Simulation summary

GaAlAsSb (Pmm2) | DFT-PBE | unit-cell edge length a: 4.230 Å | b: 4.238 Å | lattice parameter c: 5.980 Å
WMo3 (Cmmm), tantalum substitutional on molybdenum (next to 8 Mo), 16.7% Ta | DFT-PBEsol | unit-cell edge length a: 3.156 Å | b: 4.459 Å | lattice parameter c: 8.926 Å | average nearest-neighbor distance at the 8-coordinate dopant site: 2.749 Å | volume change per atom: 1.565 %
TaNbN2 (P-6), P substituting for N (next to 2 Nb and 3 Ta), 1 in 18 | DFT-PBEsol | unit-cell edge length a: 5.244 Å | lattice parameter c: 5.826 Å | average nearest-neighbor distance at the 5-coordinate dopant site: 2.323 Å | volume change per atom: 2.961 %
SnSi3Ge4 (Amm2), bismuth substitutional on germanium (next to 4 Si), under -2.4% of biaxial strain in the (010) plane ({110} on the underlying cubic axes), 25% Bi | DFT-PBE | unit-cell edge length a: 3.969 Å | b: 8.988 Å | lattice parameter c: 11.26 Å | average nearest-neighbor distance at the 4-coordinate dopant site: 2.747 Å | volume change per atom: 9.169 %
InAlAs2 (P1) | DFT (r2SCAN) | unit-cell edge length a: 4.149 Å | b: 6.822 Å | lattice parameter c: 11.00 Å
Ti2SiGe (Pmmm), indium substitutional on silicon, 1 in 8 | DFT-PBE | unit-cell edge length a: 3.701 Å | b: 3.823 Å | lattice parameter c: 4.444 Å | average nearest-neighbor distance at the 12-coordinate dopant site: 2.889 Å | volume change per atom: 1.752 %
Nb2S3Se (P3m1), Br substituting for Se, 1 in 4 | PBE+D3(BJ) | unit-cell edge length a: 3.329 Å | lattice parameter c: 11.80 Å | average nearest-neighbor distance at the 3-coordinate dopant site: 2.668 Å | volume change per atom: 1.096 %
In3P2As (P3m1) | DFT (r2SCAN) | unit-cell edge length a: 4.223 Å | lattice parameter c: 10.35 Å | density: 5.000 g cm⁻³ | average nearest-neighbour interatomic distance: 2.571 Å | minimum interatomic distance: 2.558 Å
tetragonal SrTiO3, bromine substitutional on oxygen (4-fold site), 4.17% Br | DFT-PBEsol | unit-cell edge length a: 5.607 Å | lattice parameter c: 7.831 Å | average nearest-neighbor distance at the 2-coordinate dopant site: 2.384 Å | volume change per atom: 4.521 %
PdTe2 (Pa-3) | DFT-PBE | unit-cell edge length a: 6.678 Å
ZrSi2N4 (Pm) | DFT-PBE | unit-cell edge length a: 7.857 Å | b: 3.087 Å | lattice parameter c: 7.865 Å
Sn3S5Se (P3m1), bismuth substitutional on sulfur (site 2 of 5), 1 in 20 | PBE+D3(BJ) | unit-cell edge length a: 3.705 Å | lattice parameter c: 17.81 Å | average nearest-neighbor distance at the 3-coordinate dopant site: 3.043 Å | volume change per atom: 1.599 %
Ta2NbC3 (C2/m), phosphorus substitutional on carbon (site 2 of 2), 1 in 15 | DFT-PBEsol | unit-cell edge length a: 5.495 Å | b: 9.522 Å | lattice parameter c: 3.172 Å | average nearest-neighbor distance at the 6-coordinate dopant site: 2.415 Å | volume change per atom: 2.995 %
In2GaAlO6 (P-6m2), Pb substituting for In, 1 in 6 | DFT-PBEsol | unit-cell edge length a: 3.312 Å | lattice parameter c: 12.04 Å | average nearest-neighbor distance at the 6-coordinate dopant site: 2.320 Å | volume change per atom: 2.103 %
Al2GaP2As (Imm2) | DFT-PBEsol | unit-cell edge length a: 3.913 Å | b: 11.73 Å | lattice parameter c: 5.527 Å | density: 3.410 g cm⁻³ | average nearest-neighbour interatomic distance: 2.377 Å | minimum interatomic distance: 2.363 Å
α-quartz BeF2 (P3121), B substituting for Be, 1 in 9 | DFT-PBE | unit-cell edge length a: 4.933 Å | lattice parameter c: 5.409 Å | average nearest-neighbor distance at the 4-coordinate dopant site: 1.425 Å | volume change per atom: 5.662 %
W2MoCrN4 (P-3m1), oxygen substitutional on nitrogen (next to 3 Cr and 3 W), 6.25% O | DFT-PBEsol (remark: doubtful) | unit-cell edge length a: 2.823 Å | lattice parameter c: 11.08 Å | average nearest-neighbor distance at the 6-coordinate dopant site: 2.191 Å | volume change per atom: 0.484 %
Zr3Si3N8 (R3) | DFT-PBEsol | unit-cell edge length a: 9.185 Å | lattice parameter c: 6.699 Å
CdAl2S4 (I41/amd), indium substitutional on cadmium, 1 in 4 | DFT-PBEsol | unit-cell edge length a: 7.289 Å | lattice parameter c: 10.23 Å | average nearest-neighbor distance at the 4-coordinate dopant site: 2.512 Å | volume change per atom: 0.818 %
B2 YZn (Pm-3m) | DFT-PBE | unit-cell edge length a: 3.579 Å | density: 5.588 g cm⁻³ | average nearest-neighbour interatomic distance: 3.100 Å | mean bond length at the Zn site for 8-fold coordination: 3.100 Å; vs measured: a = 3.558 Å (β' (ordered beta-brass type), single crystal, 4.2 K, X-ray diffraction)
TiIrO4 (Cmmm) | DFT-PBEsol | unit-cell edge length a: 6.404 Å | b: 6.441 Å | lattice parameter c: 3.058 Å | density: 8.006 g cm⁻³ | average nearest-neighbour interatomic distance: 1.968 Å | minimum interatomic distance: 1.966 Å
MnP-type CrAs | DFT-PBE | unit-cell edge length a: 5.669 Å | b: 3.580 Å | lattice parameter c: 6.276 Å | density: 6.619 g cm⁻³ | average nearest-neighbour interatomic distance: 2.476 Å | minimum interatomic distance: 2.476 Å; vs measured: a = 3.49 Å (oP8, on the paper's own axes), density = 6.81 g/cm³ (B31 (MnP type))
YGa2 (P6/mmm) | DFT (r2SCAN) | unit-cell edge length a: 4.171 Å | lattice parameter c: 4.141 Å; vs measured: a = 4.2, c = 4.1 Å
rock-salt PbSe | DFT-PBE | unit-cell edge length a: 6.212 Å; vs measured: a = 6.15 Å (300 K)